Compound, Symmetry, Case, expt., Method, Remark, Result
rhombohedral Mo2SSe2Te, R3m, "neutral S-on-Te antisite, 24-atom simulation cell, with respect to the elemental phases", -, MACE-MPA-0 (machine-learned potential), doubtful: it includes the strain energy of another functional's geometry, defect formation energy -1.2 eV
Ta6VC7, R-3m, "Nb substituting for Ta (site 3 of 3), 16.7% Nb", -, AM05, -, density of states within about 0.4 eV of the Fermi level 0.366 states/eV per atom
tetragonal SnTaTi, I4/mmm, "(001) surface plane, d_slab = 21.9 Å", -, rVV10, -, density of states within about 0.2 eV of the Fermi level 0.646 states/eV per atom
Mg2Cd2Se3Te, R3m, "Bi substituting for Te, 1 in 4", -, hybrid DFT (HSE06), "doubtful: a missing or small moment may come from starting with too little spin, or none", calculated widest gap near the Fermi level 0.441 eV; net spin moment of the cell 0.000 μB; largest spin moment on one atom 0.000 μB
tetragonal Cu2SrSiS4, I-42m, "(100) surface plane, d_slab = 15.3 Å", -, DFT (PBEsol), -, surface energy 0.4 J/m2
Ca2Al2O5, Ima2, "Mo substituting for Al (6-fold site), 1 in 8", -, DFT (r2SCAN), doubtful: two programs disagree under PBEsol, largest spin moment on one atom 1.777 μB
hexagonal Al6Sr5, P-6m2, "Sr-site Hf (14-fold site), 1/20 substitution", -, r2SCAN+SOC, -, substitution energy 0.8 eV
cubic Au5Y, F-43m, "Au-site Ni (6-fold site), with 5% nickel", -, DFT (r2SCAN), -, density of states within about 0.4 eV of the Fermi level 0.467 states/eV per atom
tetragonal Rh4Sc4Y5, I4/m, "(101) surface plane, d_slab = 3.9 Å", -, DFT (PBEsol), -, surface energy 1.2 J/m2
orthorhombic perovskite yttrium indium oxide, -, "(001) surface plane, d_slab = 5.5 Å", -, HISS, -, ionization energy 7.3 eV
rhombohedral Bi2MgTe4, R-3m, "ultrathin sheet, 2L", -, rVV10, -, electron affinity 4.4 eV
monoclinic Pt8YLa3, Cm, -, -, HISS, "doubtful: the average over energy may be far from the value at the Fermi level itself, and can even change the other way", density of states within about 0.4 eV of the Fermi level 0.335 states/eV per atom
rhombohedral GaAgPd2Sc4, R-3m, -, -, SG4, -, density of states within about 0.4 eV of the Fermi level 0.761 states/eV per atom
rhombohedral Bi3Sc8AsTe4, R-3m, "Te-site P (site 1 of 2), 1/8 substitution", -, DFT (r2SCAN), -, density of states within about 0.4 eV of the Fermi level 0.514 states/eV per atom
orthorhombic NiRu3Zr2Si2Ge, Amm2, -, -, PET-OMat-S (machine-learned potential), -, energy of formation -0.6 eV/atom
monoclinic CrSeI, P21/m, "ultrathin sheet, 1-layer slab", -, r2SCAN+rVV10, -, net moment 1.0 μB/atom
tetragonal V2HfH4, I41/a, "vanadium-site Ni, with 25% nickel", -, PBEsol+DMFT, -, largest lasting moment of a d shell in the paramagnet 0.437 μB; largest instantaneous moment of a d shell 1.906 μB
monoclinic lead selenate, -, "(001) surface plane, d_slab = 7.0 Å", "bulk PbSeO4 (P21/c): band gap = 4.3 eV (powder, diffuse reflectance)", HISS+SOC, -, calculated band gap 5.3 eV
tetragonal SnZn2SiP4, I-4, "P-site As, 1/16 substitution", -, hybrid DFT (HSE06), doubtful: it includes the strain energy of another functional's geometry, substitution energy 0.1 eV
monoclinic Sc6GeS5, C2/m, -, -, HISS, -, volume 18 Å³/atom
Co6Al5Ge, Cmmm, "(010) surface, 18.0 Å film", -, BEEF-vdW, -, density of states within about 0.2 eV of the Fermi level 0.574 states/eV per atom; spin polarisation near the Fermi level 12.01 %; largest spin moment on one atom 0.212 μB
Ba2AuP, -, "(110) film, about 8 Å thick (on the ordered crystal's own axes), with As for the outermost P", -, PBEsol+D3, -, ionization energy 3.0 eV
hexagonal AuPd2Y3Mg3, P-62m, -, -, DFT (PBEsol), -, energy of formation -0.7 eV/atom
orthorhombic Co2SrGeN, Cmcm, "(100) surface plane, d_slab = 5.8 Å", -, DFT (PBEsol), -, density of states within about 0.2 eV of the Fermi level 0.786 states/eV per atom